Within r²SCAN+rVV10, RbPd₂AuS₄ (rubidium palladium gold sulfide) (Cmmm) is found to have a ΔEf of -0.5 eV atom⁻¹.

Cs₃HS₂O₈ (C2/m) was studied in DD-r²SCANH with spin-orbit coupling, where its calculated Eg equals 9.8 eV.

Li₃Mn₄O₇ (lithium manganese oxide) (R3) was studied in r²SCAN, where its ΔE = E(FM) − E(lowest order, noncollinear included) equals 26 meV per magnetic atom.

Within r²SCAN, iron(II) metasilicate bridgmanite is found to have a volume of 8 Å3/atom. When FeSiO3 (Pbca) is measured, the volume is 10.94 Å³/atom (297 K, diffraction).

NaLi₂As (sodium lithium arsenide) (P6₃/mmc) was studied in r²SCAN, where its calculated density equals 2.40 g/cm³, its decomposition energy (negative if stable) equals 89 meV atom⁻¹ and its crystal binding energy relative to isolated atoms equals 2.42 eV atom⁻¹.

potassium tetrafluoromanganate(III) (P1̄) was studied in r²SCAN+U+rVV10, where its volume equals 13 Å3/atom. Measurements on KMnF4 (P21/c) find a volume of 14.23 Å³/atom (diffraction).

Within LDA against the same structure, quartz-type boron orthophosphate (P3₁21) (compare: structure) is found to have a LDA energy above the lower-energy polymorph in the trial report of 17 meV atom⁻¹.

Within HSEsol, Tl₂ZnSnSe₄ (thallium zinc tin selenide) (I4̄2m) is found to have a calculated Eg of 0.8 eV.

Within r²SCAN, the Li-Ca-In compound LiCa₂In (Fm3̄m) is found to have a calculated Eg of 0.0 eV.

AlCsAsBr₇ (P3m1) was studied in HSE, where its calculated lowest direct bandgap equals 3.32 eV.

Within r²SCAN+rVV10, TiNiAs (P4/nmm) is found to have a ΔEf of -0.8 eV atom⁻¹.

Within r²SCAN, La₂PtSi₃ (lanthanum platinum silicide) (C222₁) is found to have a calculated Eg of 0.0 eV.